Simulation summary

Formula; Symmetry; Functional; Remark; Result; observed
Pb2SrBaO6; Pmc2_1; HSE; -; "calculated Eg^dir 1.14 eV; calculated electronic band gap Eg with SOC included 1.12 eV"; -
Nb4SrBaN8; P-31m; HSE; -; calculated Eg^dir 3.42 eV; -
Cu2KS3; P2_1/c; HSEsol; -; "calculated Eg^dir 1.97 eV; crystallographic density Dx 3.22 g/cm^3; energy relative to competing phases 50 meV atom⁻¹"; -
MgSr2P2; Cmc2_1; HSE; -; "calculated Eg^dir 2.21 eV; calculated electronic band gap Eg with SOC included 1.96 eV"; -
YSbSe3; P2_1/m; HSE; -; calculated Eg^dir 1.75 eV; -
rock-salt LaP; Fm-3m; r²SCAN; -; calculated Eg^dir 0.34 eV; -
Ba2MoO5; P1; HSE; -; "calculated Eg^dir 4.05 eV; calculated electronic band gap Eg with SOC included 3.90 eV; crystallographic density Dx 4.77 g/cm^3; energy relative to competing phases 36 meV atom⁻¹"; -
ThZn12Si5O24; P1; r2SCANh; -; "calculated Eg^dir 3.65 eV; calculated electronic band gap Eg with SOC included 3.42 eV; crystallographic density Dx 4.77 g/cm^3; energy relative to competing phases 87 meV atom⁻¹"; -
RbSbSe2; P-1; HSE; -; "calculated Eg^dir 2.28 eV; calculated electronic band gap Eg with SOC included 2.14 eV"; -
K2Zn3Te4; Ibam; r2SCAN+rVV10; -; calculated Eg^dir 2.00 eV; -
rutile titanium dioxide; -; r2SCAN+rVV10; -; calculated Eg^dir 2.22 eV; smallest direct gap = 3.2 eV (rutile)
Ag2GeTe2S; Cmc2_1; HSE; -; calculated Eg^dir 0.86 eV; -
Al6Ge5; R-3c; HSE; -; calculated Eg^dir 1.13 eV; -
Ga4CdSb4S; R3m; r2SCAN+rVV10; -; calculated Eg^dir 0.41 eV; -
barium orthotitanate; P2_1/c; HSE; -; "calculated Eg^dir 5.87 eV; calculated electronic band gap Eg with SOC included 5.73 eV"; -
Sn2SiSe6; Ibam; HSE; -; "calculated Eg^dir 2.13 eV; calculated electronic band gap Eg with SOC included 1.90 eV"; -
Ra2Sn; Pnma; HSE; -; calculated Eg^dir 0.24 eV; -
Sc3BO6; Cmc2_1; HSE; -; calculated Eg^dir 5.63 eV; -
CdHgTeS; I2_12_12_1; HSE; -; "calculated Eg^dir 0.84 eV; calculated electronic band gap Eg with SOC included 0.69 eV"; -
Hf2Y2Sr2O9; P-3c1; HSE; -; "calculated Eg^dir 5.60 eV; calculated electronic band gap Eg with SOC included 5.52 eV; crystallographic density Dx 6.57 g/cm^3; energy relative to competing phases 165 meV atom⁻¹"; -
MgHo2O4; Fd-3m; HSE; 4f levels left out; calculated Eg^dir 5.44 eV; -
monoclinic Cu2GeS3; Cc; HSE; -; "calculated Eg^dir 1.20 eV; calculated electronic band gap Eg with SOC included 1.19 eV"; band gap = 1.59 eV (exciton photoluminescence)
TlGe3SbTe5; Cm; HSE; -; "calculated Eg^dir 0.44 eV; calculated electronic band gap Eg with SOC included 0.13 eV"; -
YIn(AsO4)2; I-4m2; HSE; -; calculated Eg^dir 4.50 eV; -
barium digermanide; Pnma; HSE; -; calculated Eg^dir 1.07 eV; band gap = 1.0 eV (orthorhombic)
CrInO3; R3c; HSE; -; "calculated Eg^dir 3.84 eV; calculated electronic band gap Eg with SOC included 3.43 eV"; -
mercury tungstate; C2/c; HSE; -; calculated Eg^dir 4.08 eV; -
cubic VSrO3; -; HSE; -; calculated Eg^dir 2.27 eV; -
SnHgCu2Te2S2; C2; HSE; -; "calculated Eg^dir 0.52 eV; calculated electronic band gap Eg with SOC included 0.43 eV"; -
bismuth oxyselenide; I4/mmm; HSE; -; calculated Eg^dir 2.21 eV; -
NbO5As; P4/n; HSE; -; "calculated Eg^dir 4.97 eV; calculated electronic band gap Eg with SOC included 4.74 eV"; -
Ga6Ba5O14; Cmc2_1; r2SCANh; -; "calculated Eg^dir 4.47 eV; crystallographic density Dx 5.48 g/cm^3; energy relative to competing phases 42 meV atom⁻¹"; -